DFT results

At the r²SCAN+rVV10 level, alpha-As$_2$BaZn$_2$ in #62 (remark: another defect is cheaper) shows an energy of the cheapest swap of two unlike atoms of 3.20 eV.

At the r²SCANh level, delafossite copper(I) gallium oxide in #166 shows a theoretical least direct gap of 3.35 eV, a density of 6.34 g/cm³ and an energy above competing phases of -20 meV/atom. Experiment gives CuGaO2 (R-3m) a density of 6.034 g/cm³ (X-ray). Experiment gives CuGaO2 (Pna21) an optical gap of 1.47 eV (at an unstated temperature, by diffuse reflectance, on a powder).

According to r²SCAN+rVV10, γ-diindium triselenide(11$\bar{2}$0) surface has a surface energy of 0.49 J/m2.

According to r²SCAN+rVV10, Cu$_2$GeS$_2$Te$_2$Zn in #5 has a density of 5.43 g/cm³, an energy above competing phases of 82 meV/atom and a cohesive energy of 3.46 eV/atom.

At the r²SCAN level, Be$_2$Ge$_4$Tb$_3$ in #12 shows an energy of formation of -0.76 eV/atom.

According to PBEsol, C$_2$NTi$_3$ in #71 has a bulk modulus of 281 GPa.

At the r²SCAN level, HoO$_6$Sr$_2$Ta in #225 shows a density of 7.11 g/cm³ and an energy above competing phases of 62 meV/atom.

At the r²SCAN+rVV10 level, Au$_2$BaSe$_4$Si in #20 shows an energy of formation of -0.85 eV/atom.